Computed values

Crystal & Symmetry & experimental value & Method & Remark & Result \\
\hline
tetragonal CdBeSe2 & I-42d & - & HSE06 hybrid DFT & - & theoretical minimum direct band gap 2.81 eV; theoretical E_gap with SO coupling 2.69 eV \\
tetragonal In2SnS & I-42d & - & HSEsol & - & theoretical minimum direct band gap 0.33 eV; ρ 5.28 g/cm³; E_hull (compound itself excluded from the hull) 89 meV/atom \\
Ca2CuZn2P3 & P63/mmc & - & HSE06 hybrid DFT & - & theoretical minimum direct band gap 1.27 eV \\
monoclinic Ba2MnO3 & C2/c & - & HSE06 hybrid DFT & - & theoretical minimum direct band gap 3.53 eV; ρ 5.88 g/cm³; E_hull (compound itself excluded from the hull) -11 meV/atom \\
AgCd2AlO4 & I-42m & - & HSE06 hybrid DFT & - & theoretical minimum direct band gap 1.78 eV; theoretical E_gap with SO coupling 1.34 eV \\
In5As3Se3 & Pmm2 & - & HSE06 hybrid DFT & - & theoretical minimum direct band gap 0.86 eV; theoretical E_gap with SO coupling 0.83 eV; ρ 5.24 g/cm³; E_hull (compound itself excluded from the hull) 10 meV/atom \\
monoclinic BiScO4 & P2/c & - & HSE06+D3 & - & theoretical minimum direct band gap 2.97 eV; theoretical E_gap with SO coupling 2.97 eV; ρ 7.21 g/cm³; E_hull (compound itself excluded from the hull) 39 meV/atom \\
tetragonal BeGeP2 & I-42d & - & HSE06 hybrid DFT & - & theoretical minimum direct band gap 1.93 eV; theoretical E_gap with SO coupling 1.59 eV \\
SrP2 & P21/c & smallest direct gap = 1.5 eV (UV-vis spectroscopy), band gap = 1.3 eV (UV-vis spectroscopy) & HSE06 hybrid DFT & - & theoretical minimum direct band gap 1.71 eV; theoretical E_gap with SO coupling 1.45 eV \\
BaCaPb & Pnma & - & HSE06 hybrid DFT & - & theoretical minimum direct band gap 0.66 eV; theoretical E_gap with SO coupling 0.37 eV \\
tetragonal AgPN2 & I-42d & - & HSE06 hybrid DFT & - & theoretical minimum direct band gap 4.16 eV \\
double perovskite Ba2ScTaO6 & Fm-3m & band gap = 4.66 eV (powder, diffuse reflectance) & HSE06 hybrid DFT & - & theoretical minimum direct band gap 4.70 eV; theoretical E_gap with SO coupling 4.63 eV; ρ 7.13 g/cm³; E_hull (compound itself excluded from the hull) -88 meV/atom \\
tetragonal ordered MgSn0.5Si0.5As2 & I-4 & - & HSE06 hybrid DFT & - & theoretical minimum direct band gap 1.90 eV \\
monoclinic KLiMgTe2 & P2/m & - & HSE06 hybrid DFT & - & theoretical minimum direct band gap 3.07 eV; theoretical E_gap with SO coupling 2.82 eV \\
kagome-staircase Mn3V2O8 & - & - & r²SCAN+U+rVV10 & - & theoretical minimum direct band gap 1.98 eV \\
cubic Ra2HoSbO6 & Fm-3m & - & HSE06 hybrid DFT & 4f levels left out & theoretical minimum direct band gap 5.21 eV \\
orthorhombic Sr3AlSb3 & Cmce & band gap = 0.7 eV & HSE06 hybrid DFT & - & theoretical minimum direct band gap 1.05 eV; theoretical E_gap with SO coupling 0.86 eV \\
orthorhombic Sr2PaO4 & Pbam & - & HSE06 hybrid DFT & - & theoretical minimum direct band gap 1.16 eV \\
chalcopyrite ZnGeSb2 & - & - & HSEsol & - & theoretical minimum direct band gap 0.61 eV; ρ 5.71 g/cm³; E_hull (compound itself excluded from the hull) 18 meV/atom \\
monoclinic Ba2Sn3O8 & C2/m & - & HSE06 hybrid DFT & - & theoretical minimum direct band gap 4.44 eV; ρ 6.01 g/cm³; E_hull (compound itself excluded from the hull) 15 meV/atom \\
Si2ON2 & Cmc21 & - & HSE06 hybrid DFT & - & theoretical minimum direct band gap 6.68 eV \\
orthorhombic K2P2S6 & Immm & - & HSE06 hybrid DFT & - & theoretical minimum direct band gap 2.74 eV \\
Lu2ZrO5 & Cmcm & - & HSE06 hybrid DFT & - & theoretical minimum direct band gap 5.97 eV \\
orthorhombic CuGaTeSe & I2_12_12_1 & CuGaTeSe (I-42d): band gap = 1.4 eV (film, optical transmittance and reflectance) & HSE06 hybrid DFT & - & theoretical minimum direct band gap 1.23 eV; theoretical E_gap with SO coupling 1.05 eV \\
Y3InO6 & Ia-3 & Y1.5In0.5O3 (alloy, Ia-3): band gap = 4.7 eV (film, UV-vis transmission) & HSE06 hybrid DFT & - & theoretical minimum direct band gap 4.10 eV \\
MgMn4O8 & Imm2 & - & HSE06 hybrid DFT & - & theoretical minimum direct band gap 2.55 eV; ρ 4.36 g/cm³; E_hull (compound itself excluded from the hull) 45 meV/atom \\
cubic TiV2O4 & Fd-3m & - & HSE06 hybrid DFT & - & theoretical minimum direct band gap 2.26 eV; ρ 4.64 g/cm³; E_hull (compound itself excluded from the hull) -10 meV/atom \\
triclinic BaSeF6 & P1 & - & HSE06 hybrid DFT & - & theoretical minimum direct band gap 6.39 eV; theoretical E_gap with SO coupling 6.24 eV \\
AgCuZnSnSe4 & I-4 & AgCuZnSnSe4 (alloy, I-4): band gap = 1.12 eV (film) & HSE06 hybrid DFT & - & theoretical minimum direct band gap 0.78 eV \\
orthorhombic Sr3AlAs3 & Cmce & - & HSE06 hybrid DFT & - & theoretical minimum direct band gap 1.59 eV; theoretical E_gap with SO coupling 1.52 eV \\
antifluorite Rb2O & Fm-3m & - & HSE06 hybrid DFT & - & theoretical minimum direct band gap 3.34 eV; theoretical E_gap with SO coupling 2.67 eV \\
Sr2PO3N & Pnma & - & HSE06 hybrid DFT & - & theoretical minimum direct band gap 5.26 eV; theoretical E_gap with SO coupling 5.25 eV \\